DFT results

With PBE+D3(BJ), we obtain for InB3N3Sb in Pmm2 (at 2 GPa) a lattice constant a of 2.637 angstrom, a b of 6.288 angstrom, a c-axis length of 8.436 angstrom, a D_calc of 3.693 g/cc, a mean nearest-neighbour (NN) spacing of 1.595 angstrom and a shortest In nearest-neighbour distance of 2.248 angstrom.
With DFT-PBE, we obtain for Ni3 Pd1 in Fm-3m (at a pressure of 5 GPa) a lattice constant a of 5.752 angstrom, a D_calc of 9.858 g/cc, a mean nearest-neighbour (NN) spacing of 2.491 angstrom, a shortest Ni nearest-neighbour distance of 2.491 angstrom, a maximum first-shell Ni–neighbour separation r_max of 2.491 angstrom and a ΔV/V0 of -2.614 %.
In the lab, O2 Si1 (amorphous, fused quartz fiber) at ambient pressure shows a density of 2.2 g/cm³. In the lab, O2 Si1 (β-tridymite (intermediate), P6322) at ambient pressure shows a = 5.01 Å. With DFT-PBE, we obtain for O2 Si1 in P6_322 (at a pressure of 6 GPa) a lattice constant a of 4.798 angstrom, a c-axis length of 8.568 angstrom, a D_calc of 2.336 g/cc, a mean nearest-neighbour (NN) spacing of 1.608 angstrom, a shortest Si nearest-neighbour distance of 1.598 angstrom and a maximum first-shell Si–neighbour separation r_max of 1.619 angstrom.
With DFT-PBEsol, we obtain for C1 Fe2 In2 Se1 in P4mm a lattice constant a of 3.571 angstrom, a D_calc of 6.910 g/cc, a mean nearest-neighbour (NN) spacing of 2.329 angstrom and a shortest In nearest-neighbour distance of 2.811 angstrom.
Measurements on unstrained CdS (F-43m) find a = 5.832 Å (X-ray diffraction). Measurements on unstrained CdS (hawleyite, F-43m) find a density of 4.835 g/cm³ (X-ray density). Calculations on zinc-blende CdS in F-43m (+1.5% biaxial strain parallel to (111)) with DFT-PBEsol yield a lattice constant a of 5.865 angstrom, a D_calc of 4.758 g/cc, a mean nearest-neighbour (NN) spacing of 2.533 angstrom, a shortest S nearest-neighbour distance of 2.533 angstrom, a maximum first-shell S–neighbour separation r_max of 2.542 angstrom and a strain along the (111) plane normal of -1.358 %.
With DFT-PBE, we obtain for Ge3 Si1 in R3m a lattice constant a of 4.022 angstrom, a c-axis length of 19.70 angstrom, a D_calc of 4.441 g/cc, a mean nearest-neighbour (NN) spacing of 2.446 angstrom, a shortest Ge nearest-neighbour distance of 2.430 angstrom and a maximum first-shell Ge–neighbour separation r_max of 2.496 angstrom.
With DFT-PBE, we obtain for Mg1 S8 Zn7 in P3m1 a lattice constant a of 7.742 angstrom, a c-axis length of 6.335 angstrom, a D_calc of 3.729 g/cc and a mean nearest-neighbour (NN) spacing of 2.363 angstrom.
With DFT-PBE, we obtain for C2 Sc1 V1 in R-3m a lattice constant a of 3.074 angstrom, a c-axis length of 15.42 angstrom, a D_calc of 4.735 g/cc, a mean nearest-neighbour (NN) spacing of 2.154 angstrom, a shortest V nearest-neighbour distance of 2.114 angstrom and a maximum first-shell V–neighbour separation r_max of 2.114 angstrom.
Experiment gives unstrained WO3 (P21/c) a density of 7.16 g/cm³ (crystalline, approximate). Experiment gives unstrained WO3 (P6/mmm) a = 7.298, c = 3.899 Å (diffraction). Calculations on h-WO3 in P6/mmm (uniaxial strain ε = +3% along [1-100]) with DFT-PBEsol yield a lattice constant a of 7.563 angstrom, a c-axis length of 3.803 angstrom, a D_calc of 6.243 g/cc, a mean nearest-neighbour (NN) spacing of 1.912 angstrom, a shortest O nearest-neighbour distance of 1.898 angstrom and a maximum first-shell O–neighbour separation r_max of 1.940 angstrom.
Experimentally, Li2Te (fluorite, Fm-3m) at ambient pressure has a = 6.5 Å (X-ray diffraction) and a density of 3.39 g/cm³ (X-ray). Calculations on antifluorite Li2Te in Fm-3m (at a pressure of 0.5 GPa) with DFT-r2SCAN yield a lattice constant a of 6.465 angstrom, a D_calc of 3.478 g/cc, a mean nearest-neighbour (NN) spacing of 2.799 angstrom, a shortest Li nearest-neighbour distance of 2.799 angstrom, a maximum first-shell Li–neighbour separation r_max of 2.799 angstrom and a ΔV/V0 of -1.578 %.
As measured, Ga1 Lu1 O3 (phase not stated) has a density of 8.8 g/cm³. Calculations on Ga1 Lu1 O3 in I4/mcm with DFT-PBE yield a lattice constant a of 5.383 angstrom, a c-axis length of 7.564 angstrom, a D_calc of 8.869 g/cc and a mean nearest-neighbour (NN) spacing of 2.014 angstrom.
Calculations on ZrTiN2 in P4/mmm with DFT-PBE yield a lattice constant a of 3.151 angstrom, a c-axis length of 4.434 angstrom, a D_calc of 6.304 g/cc, a mean nearest-neighbour (NN) spacing of 2.217 angstrom, a shortest Ti nearest-neighbour distance of 2.217 angstrom and a maximum first-shell Ti–neighbour separation r_max of 2.228 angstrom.
Calculations on I1 Mg1 S2 Sc1 in I-4m2 (-1.5% biaxial strain parallel to (001)) with DFT-r2SCAN yield a lattice constant a of 4.205 angstrom, a c-axis length of 14.98 angstrom, a D_calc of 3.265 g/cc, a mean nearest-neighbour (NN) spacing of 2.562 angstrom, a shortest S nearest-neighbour distance of 2.456 angstrom and a maximum first-shell S–neighbour separation r_max of 2.465 angstrom.
With DFT-PBEsol, we obtain for As1 F2 K1 Sr2 in P-6m2 (at a pressure of 2 GPa) a lattice constant a of 3.985 angstrom, a c-axis length of 10.12 angstrom, a D_calc of 3.905 g/cc, a mean nearest-neighbour (NN) spacing of 2.836 angstrom and an average distance from the Sr site to its 6 nearest neighbors of 2.870 angstrom.
With DFT-PBEsol, we obtain for Hf1 N5 Ti2 Zr2 in Immm (+0.5% biaxial strain parallel to (001)) a lattice constant a of 3.136 angstrom, a b of 4.447 angstrom, a c-axis length of 15.60 angstrom, a D_calc of 8.043 g/cc, a mean nearest-neighbour (NN) spacing of 2.188 angstrom and a shortest Hf nearest-neighbour distance of 2.189 angstrom.
With DFT-PBEsol, we obtain for Ge2 Nb3 Si2 Zr1 in Pmm2 a lattice constant a of 3.604 angstrom, a b of 7.686 angstrom, a c-axis length of 4.773 angstrom, a D_calc of 7.175 g/cc, a mean nearest-neighbour (NN) spacing of 2.632 angstrom and a shortest Nb nearest-neighbour distance of 2.613 angstrom.
As measured, TiNBr (Pmmn) has a = 3.349, b = 3.927, c = 8.332 Å (diffraction, on the paper's own axes). Calculations on alpha-TiNBr in Pmmn (-1.5% biaxial strain in the (001) plane) with PBE+D3(BJ) yield a lattice constant a of 3.297 angstrom, a b of 3.866 angstrom, a c-axis length of 8.364 angstrom, a D_calc of 4.417 g/cc, a mean nearest-neighbour (NN) spacing of 2.179 angstrom and a shortest Ti nearest-neighbour distance of 1.977 angstrom.
Calculations on Fe2 Ge1 Ta3 in Fd-3m with DFT-PBE yield a lattice constant a of 11.25 angstrom.
With DFT-r2SCAN, we obtain for ZrTi3Si4 in P21/m a lattice constant a of 6.648 angstrom, a b of 3.676 angstrom, a c-axis length of 10.17 angstrom, a D_calc of 4.637 g/cc, a mean nearest-neighbour (NN) spacing of 2.503 angstrom and a lattice angle β of the conventional cell of 90.65 °.
In experiments on Cd2 Mn3 O8 (C2/m), a = 10.8, b = 5.8, c = 4.93 Å (powder X-ray diffraction, on the paper's own axes). Calculations on Cd2 Mn3 O8 in C2/m (-1.5% biaxial strain parallel to (010)) with DFT (LDA) yield a lattice constant a of 10.46 angstrom, a b of 5.795 angstrom, a c-axis length of 4.788 angstrom, a D_calc of 6.277 g/cc, a mean nearest-neighbour (NN) spacing of 1.895 angstrom and a shortest O nearest-neighbour distance of 1.829 angstrom.
With DFT-PBEsol, we obtain for TaGaAs in C2 a lattice constant a of 4.940 angstrom, a b of 8.608 angstrom, a c-axis length of 6.757 angstrom, a D_calc of 11.29 g/cc, a mean nearest-neighbour (NN) spacing of 2.615 angstrom and a lattice angle β of the conventional cell of 91.53 °.
With DFT-PBEsol, we obtain for Ir2 Ni1 Pt1 Si4 in Pm (+1.2% biaxial strain parallel to (100)) a lattice constant a of 5.275 angstrom, a b of 3.540 angstrom, a c-axis length of 6.053 angstrom, a D_calc of 11.03 g/cc, a mean nearest-neighbour (NN) spacing of 2.390 angstrom and a shortest Pt nearest-neighbour distance of 2.395 angstrom.
Calculations on CuPt-type InGaAs2 with DFT-r2SCAN yield a lattice constant a of 4.165 angstrom, a c-axis length of 20.47 angstrom, a D_calc of 5.418 g/cc and a mean nearest-neighbour (NN) spacing of 2.502 angstrom.
Calculations on Mo1 Si6 W2 in C222 with DFT-PBE yield a lattice constant a of 4.612 angstrom, a b of 7.997 angstrom, a c-axis length of 6.632 angstrom, a D_calc of 8.583 g/cc, a mean nearest-neighbour (NN) spacing of 2.572 angstrom and a shortest Si nearest-neighbour distance of 2.566 angstrom.